## Ti5InSb2 in I4/mcm
r2SCAN, Reuss's bound at 300 K results
bulk modulus (Reuss bound) at 300 K calculated with r²SCAN: 114.7 GPa

## CoNiSi in Pnma
r2SCAN, Reuss's bound at 300 K results
bulk modulus (Reuss bound) at 300 K calculated with r²SCAN: 197.1 GPa

## Y3Ni4Ga4 in I-43m
r2SCAN, Reuss's bound at 300 K results
bulk modulus (Reuss bound) at 300 K calculated with r²SCAN: 105.1 GPa

## Sc5Si2Te2 in Cmcm
r2SCAN, Reuss's bound at 300 K results
bulk modulus (Reuss bound) at 300 K calculated with r²SCAN: 58.3 GPa

## U2RhC2 in I4/mmm
r2SCAN, Reuss's bound at 300 K results
bulk modulus (Reuss bound) at 300 K calculated with r²SCAN: 156.0 GPa

## A15 Nb3Au
r2SCAN, Reuss's bound at 300 K results
bulk modulus (Reuss bound) at 300 K calculated with r²SCAN: 187.5 GPa

## cubic aluminum phosphide
r2SCAN, Reuss's bound at 300 K results
bulk modulus (Reuss bound) at 300 K calculated with r²SCAN: 88.7 GPa
measured: bulk modulus = 95 GPa

## Cr4GaAlC2 in P-6m2
r2SCAN, Reuss's bound at 300 K results
bulk modulus (Reuss bound) at 300 K calculated with r²SCAN: 150.3 GPa

## eta′-Cu6Sn5
r2SCAN, Reuss's bound at 300 K results
bulk modulus (Reuss bound) at 300 K calculated with r²SCAN: 86.2 GPa
measured: bulk modulus = 84.4 GPa (ultrasonic pulse-echo)

## Y3InN in Pm-3m
r2SCAN, Reuss's bound at 300 K results
bulk modulus (Reuss bound) at 300 K calculated with r²SCAN: 88.4 GPa

## Y2Ni2Al in Immm
r2SCAN, Reuss's bound at 300 K results
bulk modulus (Reuss bound) at 300 K calculated with r²SCAN: 91.0 GPa

## alpha-tin monoxide in P4/nmm
r2SCAN+rVV10, Reuss's bound at 300 K results
bulk modulus (Reuss bound) at 300 K calculated with r²SCAN: 27.5 GPa
measured: bulk modulus = 35 GPa

## LaNiP in P63/mmc
r2SCAN, Reuss's bound at 300 K results
bulk modulus (Reuss bound) at 300 K calculated with r²SCAN: 107.2 GPa

## MgVO3 in Cmcm
r2SCAN, Reuss's bound at 300 K results
bulk modulus (Reuss bound) at 300 K calculated with r²SCAN: 116.9 GPa

## Pm2Ag in P4/mmm
r2SCAN, Reuss's bound at 300 K results
bulk modulus (Reuss bound) at 300 K calculated with r²SCAN: 44.8 GPa

## Zn2SeS in P-4m2
r2SCAN, Reuss's bound at 300 K results
bulk modulus (Reuss bound) at 300 K calculated with r²SCAN: 69.3 GPa

## SrZn2O3 in Immm
r2SCAN, Reuss's bound at 300 K results
bulk modulus (Reuss bound) at 300 K calculated with r²SCAN: 124.1 GPa

## Co20Al3B6 in Fm-3m
r2SCAN, Reuss's bound at 300 K results
bulk modulus (Reuss bound) at 300 K calculated with r²SCAN: 212.5 GPa

## Y3InN2 in P63/mmc
r2SCAN, Reuss's bound at 300 K results
bulk modulus (Reuss bound) at 300 K calculated with r²SCAN: 102.9 GPa

## spinel zinc gallate in Fd-3m
r2SCAN, Reuss's bound at 300 K results
bulk modulus (Reuss bound) at 300 K calculated with r²SCAN: 189.9 GPa
measured: bulk modulus = 233 GPa (spinel)

## GaTiOF5 in P1
r2SCAN, Reuss's bound at 300 K results
bulk modulus (Reuss bound) at 300 K calculated with r²SCAN: 21.2 GPa

## Hf4NbN5 in I4/m
r2SCAN, Reuss's bound at 300 K results
bulk modulus (Reuss bound) at 300 K calculated with r²SCAN: 275.8 GPa

## CaCu5-type ThNi5
r2SCAN, Reuss's bound at 300 K results
bulk modulus (Reuss bound) at 300 K calculated with r²SCAN: 165.3 GPa

## zincblende gallium phosphide in F-43m
r2SCAN, Reuss's bound at 300 K results
bulk modulus (Reuss bound) at 300 K calculated with r²SCAN: 85.6 GPa
measured: bulk modulus = 87.4 GPa (zincblende, EXAFS)